Simulation summary

1. orthorhombic lithium cyanide (Cmcm, orthorhombic): DFT (r2SCAN) shear elastic modulus 78 GPa, Young's modulus 188 GPa
2. cubic NbWMn2 (Fm-3m, cubic): DFT (r2SCAN) magnetization M 0.0 μ_B/atom
3. orthorhombic CaLaIn4 (Imm2, orthorhombic): the RPA on formation and cohesion (on r2SCAN's orbitals) (remark: from fcc In) random-phase-approximation (RPA) formation energy -0.49 eV atom⁻¹
4. cubic Na7VO6(111) slab (P213, cubic): DFT (r2SCAN) (remark: may be polar) specific surface energy 0.6 J/m2
5. hexagonal Nb12CrGa5C6 (P-62m, hexagonal): r2SCAN+DMFT at 600 K with a fixed double counting, paramagnetic DMFT bandgap E_g in the PM phase 0.0 eV, instantaneous local moment (DFT+DMFT) 3.88 Bohr magnetons, long-time local moment from DMFT 3.65 Bohr magnetons
6. monoclinic InHfSbS5 (P21/m, monoclinic): DFT (r2SCAN) volume 25 Å³ per atom
7. rhombohedral SrCrSnAs2 (R-3m, rhombohedral): DFT (r2SCAN) volume 26 Å³ per atom
8. triclinic Fe11O12 (P-1, triclinic): r2SCAN+U E_form -1.5 eV atom⁻¹
9. LaY2P3 (P21/m): r2SCAN+rVV10 volume 24 Å³ per atom
10. tetragonal Sr2YMnO5 (P4/nmm, tetragonal): r2SCAN+U ρ_calc 5.24 g/cm3, energy above the lowest-energy combination of other phases 55 meV atom⁻¹
11. cubic Sc3Al5O12 (Ia-3d, cubic): DFT (r2SCAN) ρ_calc 3.86 g/cm3, energy above the lowest-energy combination of other phases 27 meV atom⁻¹, E_coh per atom 6.69 eV atom⁻¹
12. tetragonal ordered Ge0.5Si0.5S2(112) slab (I-4, tetragonal): DFT (r2SCAN) specific surface energy 0.6 J/m2
13. orthorhombic Lu2V3Ge4 (Pnma, orthorhombic): DFT (r2SCAN) largest atomic magnetic moment 1.57 Bohr magnetons, saturation magnetization 0.00 T, magnitude of the spin polarisation P at the Fermi energy 0.00 %
14. tetragonal V9Cr3Ni4 (P4/mmm, tetragonal): DFT (r2SCAN) volume 13 Å³ per atom
15. rhombohedral TiMnH (R3, rhombohedral): DFT (r2SCAN) compression modulus 81 GPa
16. tetragonal potassium vanadyl phosphate (P4/n, tetragonal): r2SCAN+U volume 15 Å³ per atom [experiment: KVO(PO4) (Pna21): volume = 13.35 Å³/atom (diffraction)]